- SnTi3O8 [Cmmm]: GFN1-xTB (tight binding) V/N 9.2 Å³ per atom
- Hf2InKO6 [P4/mmm]: r2SCAN V/N 13.4 Å³ per atom
- AgCuS [Cmcm], +2.25% isotropic strain within the (100) plane: PBEsol maximum distance from Ag to its first-shell neighbors 2.418 Å
- AsB, two-dimensional structure: PET-MAD-S 1.6+D3(BJ) (machine-learned potential) average in-plane Young's modulus of the sheet 121.4 N/m
- C2SiW [P3m1]: PBE E_form 0.20 eV atom⁻¹
- NaAgO [P-43m]: PBEsol average DOS within approximately ±0.4 eV of the Fermi level 0.134 states/eV per atom, total-energy difference E − E(ordered F-43m) -23.79 meV atom⁻¹
- AlGaO3 [R3m], +2% isotropic strain within the (0001) plane: TPSS mh* (harmonic average over directions) 0.711 m_0, energy relative to the unstrained structure 11.13 meV atom⁻¹, ⟨σ∥⟩ (tension positive) 9.155 GPa
- Ga4P3Sb [Amm2], +1% uniaxial strain parallel to [100]: PET-OMAD-S (machine-learned potential) energy relative to the unstrained structure 0.638 meV atom⁻¹, uniaxial normal stress (compression negative) 0.932 GPa
- CoCu2 [C2/m]: PBE V/N 11.7 Å³ per atom
- CoNi3B2 [Fmm2]: PBEsol computed band-gap energy 0.00 eV
- HfGe2 [Cmcm], -1% biaxial strain in the (001) plane: r2SCAN V/N 17.5 Å³ per atom [measured: unstrained HfGe2 (Cmcm): volume 18.03 Å³/atom (diffraction)]
- MoS4W, two-dimensional structure: PBE (remark: doubtful) mh* (harmonic average over directions) 0.492 m_0
- BaF6Ti [R-3], in the unit cell of BaSnF6: PBE (remark: doubtful) conduction-band effective mass 5.47 m_0
- Cu2N2Sr [P2/m]: PBEsol a-axis length 4.056 Å, lattice parameter b 3.308 Å, lattice parameter c 5.391 Å, volumetric mass density 5.895 g/cm³, average distance from each atom to its closest neighbor 2.030 Å, cell angle beta (conventional cell) 109.0 deg
- MgSSe2Zn2 [P3m1]: PBE0 computed band-gap energy 3.46 eV
- KLiTa2O6 [Pmm2]: PBE (remark: doubtful: it includes the strain energy of another functional's geometry) E_form -2.66 eV atom⁻¹
- MoBiF [P-6m2], on the lattice of MoSbF: r2SCAN magnetization M 0.36 μB/atom
- O6Pb2SnZr [Amm2]: r2SCAN (remark: doubtful: it includes the strain energy of another functional's geometry) E_form -2.23 eV atom⁻¹
- HfO4Ti [C2/m], +1.5% uniaxial strain parallel to [010]: PBEsol V/N 12.6 Å³ per atom
- GaInS2 [P-6m2], 2 GPa: r²SCAN+D3(BJ)-ATM V/N 22.8 Å³ per atom
- Ba2O6TiZr [Pmm2], 6 GPa: PBEsol (remark: doubtful) mh* (harmonic average over directions) 1.186 m_0
- AgAuNi2 [Pmm2], -3% uniaxial deformation along [100], cell otherwise fixed: PBEsol magnetization M 0.13 μB/atom
- Al3As2Ga3Sb4 [Cm], -0.8% isotropic strain within the (100) plane: PET-OMat-S (machine-learned potential) energy relative to the unstrained structure 1.161 meV atom⁻¹, ⟨σ∥⟩ (tension positive) -0.860 GPa
- AlB3N4 [Pmm2], 1.5 GPa: WC computed band-gap energy 2.65 eV